Within HSE06 hybrid DFT, substitutional Be on the Hg site in mercury(II) oxide in P3221, trigonal (16.7% Be) is found to have a calculated widest gap near the Fermi level of 2.561 eV and a calculated gap between filled and empty levels of 2.561 eV. Experiment gives undoped HgO (Pnma) a band gap of 1.9 eV (powder).
Within r2SCAN+D3(BJ), a nanosheet of RhNi3Se8 in P-3m1, trigonal (1 layer) is found to have a work function of 5.52 eV.
Substitutional Ge on the Sc site in B1 scandium mononitride (1 in 27) was studied in DFT (PBEsol), where its density of states within about 0.4 eV of the Fermi level equals 0.069 states/eV per atom.
Within r2SCAN meta-GGA, substitutional Li on the Si site (site 2 of 3) in β′-Mg9Si5 (1 in 10) is found to have a lattice constant a of 7.172 Å, a lattice constant c of 12.25 Å, a mean distance from the doped site to its 7 nearest neighbours of 2.843 Å and a change in volume per atom of 0.544 %.